DFT results

We ran r2SCAN+rVV10 on LaGd$_{3}$ [P6$_{3}$/mmc, no. 194] and found that its volume is 34.6 Å³ per atom.

Experiment gives TeO2 (P41212) a volume of 14.66 Å³/atom (diffraction). When alpha-TeO$_{2}$ [P4$_{1}$2$_{1}$2, no. 92] is calculated with HSE06, the volume is 15.4 Å³ per atom.

When Zr$_{10}$Ni$_{4}$Pt$_{6}$In$_{6}$Sb$_{3}$Te [P1, no. 1] is calculated with r²SCAN, the volume is 20.7 Å³ per atom.

When MgMo$_{9}$Zn$_{7}$Al$_{18}$Ge [P1, no. 1] is calculated with OFR2, the volume is 14.6 Å³ per atom.